DFT results

rhombohedral scandium(III) sulfide [R-3, #148] / PBEsol / volume per atom 21.1 Å³/atom
tetragonal barium peroxide, -2% [100] uniaxial strain / GAM / volume per atom 17.3 Å³/atom [experiment: unstrained BaO2 (I4/mmm): volume 16.52 Å³/atom (diffraction)]
cubic molybdenum diarsenide [Fd-3m, #227] / r2SCAN / volume per atom 52.0 Å³/atom [experiment: MoAs2 (C2): volume 16.77 Å³/atom (diffraction)]
orthorhombic magnesium tungstate [Cmcm, #63] / PET-OMAD-S (machine-learned potential) / volume per atom 13.2 Å³/atom [experiment: MgWO4 (P2/c): volume 11.00 Å³/atom (diffraction)]
TaTe4 [P4/mcc] / LDA / volume per atom 27.7 Å³/atom [experiment: TaTe4 (P4cc): volume 28.89 Å³/atom (diffraction)]
tetragonal La<sub>3</sub>AuGa<sub>2</sub> [P4/mmm, #123] / SOGGA / volume per atom 25.1 Å³/atom
tetragonal Ga<sub>4</sub>NAs<sub>2</sub>Sb [I-4, #82] / PBEsol / volume per atom 20.5 Å³/atom
tetragonal TiVW<sub>2</sub> [P4/mmm, #123] / LDA / volume per atom 14.5 Å³/atom
CaTlSbBr2F4 [C2] / PBEsol / volume per atom 24.2 Å³/atom
trigonal Ge<sub>3</sub>Si<sub>2</sub>C [P3m1, #156] / HSE06 / volume per atom 18.1 Å³/atom
hexagonal BaCuSi [P-6m2, #187] / HSE12 / volume per atom 25.5 Å³/atom
tetragonal InGe<sub>2</sub>NbO<sub>8</sub> [I-4m2, #119] / PET-OMat-S (machine-learned potential) / volume per atom 11.9 Å³/atom
monoclinic Ni<sub>2</sub>Pt<sub>2</sub>Al [C2/m, #12] / EAM (force field) / volume per atom 13.2 Å³/atom
tetragonal LiKSSe<sub>4</sub> [I-4, #82] / PBEsol / volume per atom 28.8 Å³/atom
GaSc2Al3N6 [P3m1] / LDA / volume per atom 9.2 Å³/atom
cubic NbCo<sub>2</sub>Cu [Fm-3m, #225], biaxially strained by +1.5% in the (001) plane / LDA / volume per atom 11.7 Å³/atom